Simulation summary

[HSE06] chalcopyrite BeGeN2: calculated least direct gap = 4.52 eV, calculated band gap with spin-orbit coupling = 4.45 eV; vs observed: BeGeN2 (Pmc21): band gap = 4.9 eV (powder, diffuse reflectance)
[AMSET without the carriers' screening of phonons (r²SCAN's bands fitted to HSE06's, with spin-orbit coupling)] Sn2GeTe3 (Pnma): mobility with 10¹⁹ electrons per cm³ at 600 K by AMSET = 82 cm²/(V s)
[r2SCAN] Fe8OsBe6Si9 (Cmmm): net magnetic moment = 0.0 μB/atom
[phonons at Γ and the response to a field (r²SCAN+rVV10)] TlSe-type thallium indium disulfide, temperature: 600, bands: hse06, carriers: holes, doping: 19: polar phonon's effective energy = 16 meV
[HSE06] 1T-zirconium diselenide (P-3m1, trigonal): calculated band gap = 1.0 eV; vs observed: band gap = 1.2 eV
[Boltzmann equation in r²SCAN, with Si's mass set to 47.9] Ge3SiO8 (Cmmm), temperature: 300, mass of: Si, mass: 47.9: share of the lattice thermal conductivity that is tunnelling between modes at 300 K by the Boltzmann equation in r2SCAN, with one element's mass changed = 1.23 %, share of the heat-carrying phonons' scattering that is by four-phonon collisions at 300 K by the Boltzmann equation in r2SCAN, with one element's mass changed = 2.3 %, free path beyond which half of the heat is carried at 300 K by the Boltzmann equation in r2SCAN, with one element's mass changed = 63.1 nm, lattice thermal conductivity along a at 300 K by the Boltzmann equation in r2SCAN, with one element's mass changed = 38.63 W/(m K), lattice thermal conductivity along b at 300 K by the Boltzmann equation in r2SCAN, with one element's mass changed = 34.60 W/(m K), lattice thermal conductivity along c at 300 K by the Boltzmann equation in r2SCAN, with one element's mass changed = 52.22 W/(m K)
[strained cells' stresses (r²SCAN+rVV10)] SbSiTe3 (R-3), temperature: 600, bands: hse06, carriers: electrons, doping: 19: longitudinal modulus, as AMSET was given it = 43 GPa
[r2SCAN] Al1 In1 O6 Zn3 (R3m, rhombohedral): lattice thermal conductivity along a at 300 K by the Boltzmann equation in r2SCAN = 30.55 W/(m K), lattice thermal conductivity along b at 300 K by the Boltzmann equation in r2SCAN = 30.55 W/(m K), lattice thermal conductivity along c at 300 K by the Boltzmann equation in r2SCAN = 15.01 W/(m K), free path beyond which half of the heat is carried at 300 K by the Boltzmann equation in r2SCAN = 129.1 nm, mean lattice thermal conductivity with one isotope of each element at 300 K by the Boltzmann equation in r2SCAN = 26.54 W/(m K), share of the heat-carrying phonons' scattering that is by four-phonon collisions at 300 K by the Boltzmann equation in r2SCAN = 7.4 %
[r²SCAN+rVV10] TlAgAlF7 (Imma): electrons' distance to the next band at their edge = 2.28 eV, holes' least distance to the next band, among the states near their edge = 0.16 eV, hole mass in the lightest direction = 2.99 mₑ, distance from the holes' edge to the other spin's = 0.00 eV, holes' distance to the next band at their edge = 0.32 eV
[r²SCAN+U] Cu2 Hf1 O4 (I41/a, tetragonal): bulk modulus = 220 GPa
[r²SCAN+rVV10] Bi2 Cl1 I1 O2 (P4mm, tetragonal): volume = 22 Å³/atom
[Boltzmann equation in r²SCAN] Be3Al2Si6O18 beryl, temperature: 300: mean lattice thermal conductivity at 300 K by the Boltzmann equation in r2SCAN = 16.47 W/(m K), lattice thermal conductivity in its worst direction at 300 K by the Boltzmann equation in r2SCAN = 14.68 W/(m K), ratio of the best direction's lattice thermal conductivity to the worst's at 300 K by the Boltzmann equation in r2SCAN = 1.37, mean width of the phonons, as a share of their frequency, at 300 K by the Boltzmann equation in r2SCAN = 1.03 %, share of the lattice thermal conductivity that is tunnelling between modes at 300 K by the Boltzmann equation in r2SCAN = 6.12 %; vs observed: thermal conductivity = 8.4 W/(m K) (beryl, 273 K, mineral)